Calculations on scandium disilicide in C2/m with r2SCAN yield a volume of 17.4 Å³/atom. Experimentally, ScSi2 (P6/mmm) has a volume of 14.97 Å³/atom (diffraction).